Simulation summary

| crystal | symmetry | case | experimental value | theory | mean atomic volume [A^3/atom] |
|---|---|---|---|---|---|
| ordered Si₀.₅Ge₀.₅ | P2₁ | - | - | DFT (LDA) | 18.6 |
| ordered ScAl₀.₂₅Ga₀.₇₅ | Cm | - | - | DFT-PBEsol | 19.2 |
| Zr₂Au₃ | P4/nmm | - | - | hybrid DFT (HSE06) | 19.1 |
| Sr₃STe₂ | I4/mmm | - | - | rev-vdW-DF2 | 33.8 |
| barium indium oxide | I-42m | - | Ba2In2O5 (Ima2): volume 16.97 Å³/atom (diffraction) | DFT-PBEsol | 17.1 |
| CaSnS₂ | P4/mmm | -1.5% biaxial strain in the (001) plane | - | hybrid DFT (HSE06) | 23.3 |
| Ta₇Pt | I4/mmm | -1% uniaxial strain along [100] | - | DFT (r2SCAN) | 17.4 |
| VAu₄ | I4/mmm | -1.5% biaxial strain in the (001) plane | - | DFT (r2SCAN) | 16.5 |
| BaLi₂AgZn | I4mm | - | - | r²SCAN+D3(BJ)+SOC | 24.3 |
| europium dicarbide | I4/mmm | +2% biaxial strain in the (001) plane | unstrained EuC2 (C2/c): volume 18.70 Å³/atom (298 K, diffraction) | PET-OMat-S (machine-learned potential) | 17.3 |
| MgAg₂GeTe₄ | I-42m | - | - | hybrid DFT (HSE06) | 32.1 |
| Ag₂SiSe₃ | P2₁/c | - | - | hybrid DFT (HSE06) | 24.9 |
| K₃AuSe₂ | R-3c | - | volume 34.49 Å³/atom (diffraction) | PET-OMAD-S (machine-learned potential) | 34.0 |
| Hf₂RhAu₃ | P4mm | +0.5% uniaxial strain along [110] | - | TM | 17.5 |
| Mg4SiGeO8 | I-4 | - | - | rigid-ion Morse (force field) | 12.0 |
| BCl | P4₂/nmc | at 2 GPa | BCl (P42/nmc) at ambient pressure: volume 22.29 Å³/atom (diffraction) | PET-OMat-S+D3(BJ) (machine-learned potential) | 18.8 |
| K₂YO₆I | Fm-3m | +3% biaxial strain in the (001) plane | - | rVV10 | 15.1 |
| beryllium monoxide | Fm-3m | - | BeO (P63mc): volume 6.90 Å³/atom (diffraction) | HISS+SOC | 5.8 |
| Ba₄PBiO | I4mm | - | - | DFT-PBEsol | 33.8 |
| ordered AgInSe₁.₅S₀.₅ | C2 | - | - | hybrid DFT (HSE06) | 27.3 |
| CdAl2S4 | P-42m | - | CdAl2S4 (I-4): volume 22.82 Å³/atom (diffraction) | N12 | 21.9 |
| AlIn3O4Cl4 | Fmm2 | - | - | DFT (LDA) | 17.6 |
| RuCu₈ | I4/mmm | at 12 GPa | - | DFT (r2SCAN) | 11.1 |
| SnGeSi | P3m1 | +1% biaxial strain in the (0001) plane | - | DFT (r2SCAN) | 26.1 |